Q: What does r2SCAN give for KTlAgF6 (space group C2)?
A: The theoretical band gap is 1.23 eV.

Task: estimate the HSE06 result for Cs4Bi2CdCl12 (space group R-3m).
Answer: theoretical band gap 3.86 eV
When it is measured, the optical gap is 3.33 eV (powder, diffuse reflectance).

Task: estimate the HSE06 result for ZnInBi (space group #216).
Answer: theoretical band gap 0.00 eV

Q: What does HSE06 give for K3VTe4 (space group #217)?
A: The theoretical band gap is 1.30 eV.

Q: What does HSE06 give for AlCr3VTe8 (space group #160)?
A: The theoretical band gap is 0.00 eV.

Q: What does HSE06 give for BaGaThN3 (space group #11)?
A: The theoretical band gap is 2.20 eV.

Q: What does HSE06 give for Ba4P2O (space group I4mm)?
A: The theoretical band gap is 1.27 eV.

Q: What does HSE06 give for MnGe3Br8 (space group #166)?
A: The theoretical band gap is 3.22 eV.